Calculated properties

* SiC [P-6m2]: SCAN (remark: doubtful: it includes the strain energy of another functional's geometry) energy of formation 1.1 eV per atom [experiment: SiC (phase not stated): formation enthalpy = -65.3 kJ/mol (298 K, marked uncertain)]
* ScIrSi3 [I4mm], on the lattice of LaIrSi3: DFT (PBEsol) density of states within about 0.2 eV of the Fermi level 0.314 states/eV per atom
* Ti₂NbVN₄ [Pmmm], -3% biaxial strain in (001), no Poisson relaxation: DFT (PBEsol) density of states within about 0.2 eV of the Fermi level 0.509 states/eV per atom, energy relative to the unstrained cell 43.37 meV/atom, mean in-plane stress, positive in tension -25.98 GPa
* Fe₂AsBr [P6̄m2], pressurized to 10 GPa: DFT (PBEsol) net moment 0.9 μB per atom
* MgCu2 [I4/mmm]: DFT (PBE) volume 14 Å³ per atom [experiment: MgCu2 (Fd-3m): volume = 14.42 Å³/atom (diffraction)]
* Cd2ZnS3 [I-4m2]: PW91 shear modulus (Hill average) 21.05 GPa, Young's modulus (Hill average) 56.62 GPa, elastic constant C11 91.79 GPa, elastic constant C12 33.83 GPa, elastic constant C13 53.75 GPa
* Zn₂SSe [R3m]: PET-OMat-S (machine-learned potential) bulk modulus 61 GPa
* Co₄HfZrSi₄ [Cmmm], -1.5% uniaxial deformation along [010]: MACE-MPA-0 (machine-learned potential) energy relative to the unstrained cell 1.692 meV/atom, uniaxial stress, positive in tension -2.667 GPa
* InGa₃O₆ [Cm], biaxially strained by +0.5% in the (010) plane: DFT (PBEsol) energy relative to the unstrained cell 0.244 meV/atom, mean in-plane stress, positive in tension 1.031 GPa
* SI [Aea2]: r²SCAN+rVV10 mean electron mass 0.82 electron masses
* SiGe [P6₃/mmc]: PBE+SOC volume 18 Å³ per atom
* Pd₅NiTe₆ [P3̄m1], -2.25% uniaxial deformation along [0001]: MS2 density of states within about 0.4 eV of the Fermi level 0.564 states/eV per atom